Simulation summary

Crystal; Symmetry; Case; expt.; Functional; Remark; Result
KIn2Bi3; P-421m; -; -; r²SCAN+rVV10; -; E_f -0.21 eV atom⁻¹
elpasolite Cs2LiLuCl6; -; -; -; r2SCAN meta-GGA; -; compression modulus 24 GPa
Sc2Rh6P; Fm-3m, No. 225; -; -; DFT (PBEsol); -; E_f -0.81 eV atom⁻¹
(0 1 0) Ir6ZnAl5 surface; Cmmm, No. 65; -; -; the study of adsorption in HSE06+D4 (starting from r²SCAN's structures); on one of two sides that nearly tie; "ΔE_H* (HSE06+D4) -0.78 eV; ΔE_S* (HSE06+D4) -1.90 eV; HSE06+D4 adsorption energy difference (H minus S) 1.12 eV"
Mo2Co3Si; P6_3/mmc, No. 194; -; -; r2SCAN meta-GGA; -; E_f -0.18 eV atom⁻¹
PdAu2Se; Cmcm, No. 63; -; -; r2SCAN meta-GGA; -; theoretical band gap E_g 0.00 eV
CrNbSe5; P2_1/m, No. 11; -; -; r²SCAN+rVV10; -; E_exfol 27.39 meV Å⁻²
Sc12ZrAl3; P-6m2; (10-11) surface; -; RPBE; -; non-dissociative N2 adsorption energy with the RPBE functional -3.21 eV
Ti4GaC2; R-3m, No. 166; -; -; r2SCAN meta-GGA; -; "mass density 5.01 g/cc; E_compound − E_competing phases 109 meV/atom; cohesion energy 5.99 eV atom⁻¹; DOS at E_F 0.41 per eV per atom"
ZnScGaO4; Imma; (110) surface; -; r2SCAN meta-GGA; -; surface energy per unit area 1.18 J m-2
Ta4ZnB; P4/mcc; -; -; r2SCAN meta-GGA; -; "shear modulus G 129 GPa; Young's modulus 322 GPa"
(1 1 0) Mo2RhB2 surface; Pnnm, No. 58; -; -; r2SCAN meta-GGA; -; E_vac − E_F 4.23 eV
Ba2InRuO6; P-3m1, No. 164; -; -; HSE06 hybrid DFT; -; theoretical minimum direct band gap 2.66 eV
BaCu2Sn2; P4/nmm, No. 129; -; -; r2SCAN meta-GGA; -; theoretical band gap E_g 0.00 eV
HfTe4; P4/mcc; (110) surface; -; r²SCAN+rVV10; -; surface energy per unit area 0.29 J m-2
CoNi3Si4; P21/m; interstitial Br; -; r2SCAN meta-GGA; -; "change in cell volume induced by one extra bromine atom 30.7 Å³; net spin moment change of the simulation cell after inserting one bromine atom 0.00 μB"
Ag18BiIn8Al9O36; P-3m1, No. 164; -; -; r²SCANh; -; E_f -1.58 eV atom⁻¹
C40 TiSi2; P6_222, No. 180; -; TiSi2 (C54, Fddd): density = 4.04 g/cm³; r2SCAN meta-GGA; -; "mass density 4.12 g/cc; E_compound − E_competing phases 38 meV/atom; cohesion energy 5.18 eV atom⁻¹; DOS at E_F 0.39 per eV per atom"
PtGeTe; P213; -; -; r²SCAN+rVV10; -; surface energy of the most stable (001) termination 0.732 J m-2
Hf2Ni3Cu4; C2/m; -; -; r2SCAN meta-GGA; -; volume per atom 13.0 Å^3/atom
Cu2CdGeTeS3; Cm; Na on Cd's site; -; a hydrogen-like model (on r²SCAN's band mass); a hydrogen-like estimate; "acceptor ionization energy 0.05 eV; deepest defect level measured from the nearest band edge 0.05 eV"
CaCd3O4; Cmmm; -; -; HSE06 with spin-orbit coupling where it matters, at 300 K; -; m*_DOS,e (HSE06) 0.22 m₀
Cu2B2TeS3; C2, No. 5; -; -; the study of doping limits (r²SCAN, against HSE06's band edges); -; "depth of the n-type pinning level below the bottom of the conduction band 1.50 eV; p-type pinning energy relative to the VBM -0.49 eV"
Sc3GaO6; R-3; -; -; r2SCAN meta-GGA; -; "mass density 4.39 g/cc; E_compound − E_competing phases 11 meV/atom; cohesion energy 6.60 eV atom⁻¹"
alpha-Ti; P6_3/mmc, No. 194; -; linear thermal expansion coefficient = 8.6 10⁻⁶/K (mean value), Grüneisen parameter = 1.15 (295 K, from tabulated expansion); r²SCAN, quasi-harmonic to first order; -; "mean linear thermal expansion coefficient at room temperature from r2SCAN 7.5 ×10⁻⁶ K⁻¹; average linear thermal expansion coefficient from 300 to 1000 K calculated with r2SCAN 8.2 ×10⁻⁶ K⁻¹; Grüneisen γ (300 K, r²SCAN) 1.15; thermal pressure coefficient αK_T at room temperature calculated with r²SCAN 2.61 MPa/K"
CrZrSbO6; P4_2nm, No. 102; -; -; HSE06 hybrid DFT; -; "theoretical minimum direct band gap 4.30 eV; mass density 5.83 g/cc; E_compound − E_competing phases 38 meV/atom"
PdIn; Pm-3m, No. 221; -; -; DFT (PBEsol); -; compression modulus 137 GPa
Cu8Al15SiO32; C2/m; -; -; r²SCAN+U; -; volume per atom 9.3 Å^3/atom
V3C; Cmcm, No. 63; -; -; r2SCAN meta-GGA; -; compression modulus 259 GPa
CsAgS3; C2/c, No. 15; -; -; r²SCAN+rVV10; -; volume per atom 27.1 Å^3/atom
LaAu4Zn2; I4/mmm, No. 139; -; -; r2SCAN meta-GGA; -; volume per atom 19.0 Å^3/atom
(0 1 0) SrPt2As2 surface; P2_1/c, No. 14; -; -; r2SCAN meta-GGA; -; surface energy per unit area 0.70 J m-2